Fe₂Ga₂S₅ (P-3m1) / PBEsol+DMFT (remark: not the ground state) / largest lasting moment of a d shell in the paramagnet 3.774 μB / largest instantaneous moment of a d shell 3.809 μB
Ba2CaAs2 (Ibam) / GLLB-SC / hole mass (harmonic mean over directions) 0.439 m_e
CaAuAs (P-6m2), -1.2% [1-100] uniaxial strain / PBEsol+D3(BJ) / volume 21 Å³ per atom
Ni₃In₂Se₂ shandite / DFT-PBEsol / volume 17 Å³ per atom
Mn3GeSn2 (P6/mmm), no spin / TPSS / density of states within about 0.4 eV of the Fermi level 1.661 states/eV per atom / energy relative to the ferromagnetic start 412.5 meV per Mn atom
ordered Hf₀.₂₅Zr₀.₂₅Ti₀.₅N (R3m) / PET-OMat-S (machine-learned potential) / elastic constant C44 167.1 GPa / Poisson's ratio (Hill average) 0.258 / longitudinal speed of sound in a polycrystal 7.429 km/s / transverse speed of sound in a polycrystal 4.243 km/s / elastic Debye temperature 635.5 K
PtPd₅As (P4/mmm), (001)-plane biaxial strain: -1.5% / DFT-r2SCAN / strain normal to the (001) plane 1.911 %
Mg₄Pt₂Ag (R-3m) / DFT-PBEsol / density of states within about 0.2 eV of the Fermi level 0.354 states/eV per atom
higher manganese silicide Mn₄Si₇ / DFT-r2SCAN / volume 12 Å³ per atom [experiment: volume = 12.16 Å³/atom (diffraction)]
VFe (Imma) / DFT (LDA) (remark: doubtful) / energy of formation -0.2 eV per atom
YHfPt6 (P4/mmm) / DFT-r2SCAN / density 17.96 g/cm³ / mean distance to the nearest neighbour 2.822 Å / lattice constant a 4.053 Å / lattice constant c 8.090 Å / mean distance from the Hf site to its 12 nearest neighbours 2.827 Å
ordered Ge₀.₅Si₀.₅O₂ (Cm), ordered Cm structure with 75% unlike-atom pairs / PBE0@PBE / calculated band gap 7.2 eV